First-principles data

| compound | space group | case | theory | cell volume per atom [Å3/atom] | experiment |
|---|---|---|---|---|---|
| LiVPtZn | F$\bar{4}$3m | - | r²SCAN | 13 | - |
| MgAl$_2$SnO$_6$ | R3 | - | rigid-ion Morse (force field) | 10 | - |
| As$_3$AlN$_4$ | R3m | - | MACE-MPA-0 (machine-learned potential) | 17 | - |
| Dy$_2$CuAu | Fm$\bar{3}$m | - | SCAN+rVV10 | 21 | - |
| PdGeTe | Pmn2$_1$ | - | PBEsol | 21 | - |
| Nb3As | Pm-3n | - | MACE-MPA-0 (machine-learned potential) | 17 | Nb3As (P42/n): volume 17.22 Å³/atom (diffraction) |
| WTaAl$_6$ | C2/m | - | r²SCAN | 15 | - |
| HgTe (mercury telluride) | F$\bar{4}$3m | - | LDA | 34 | volume 34.01 Å³/atom (diffraction) |
| LaNiPdAs2 | I-4m2 | +1.5% biaxial strain in the (110) plane | r²SCAN | 19 | - |
| Li$_2$ZrO$_3$ (lithium zirconate) | Cmmm | - | HSE06 | 11 | - |
| CaZrGeO$_5$ | C2/c | +1.6% biaxial strain in the (001) plane | PBEsol | 14 | - |
| Hg$_3$ZnSTe$_3$ | R3m | +1.2% biaxial strain in the (11-20) plane | HSE06 | 32 | - |
| W$_2$B (ditungsten boride) | I4/mcm | +1.5% uniaxial strain along [100] | PBEsol | 12 | unstrained W2B (I4/mcm): volume 12.26 Å³/atom (diffraction) |
| hexagonal osmium monoboride | - | - | MS2 | 10 | - |
| LaZnAl | Imm2 | +2% biaxial strain in the (001) plane | SevenNet-0 (machine-learned potential) | 24 | - |
| AgCu$_2$Sn$_4$ | R$\bar{3}$m | - | PBEsol | 21 | - |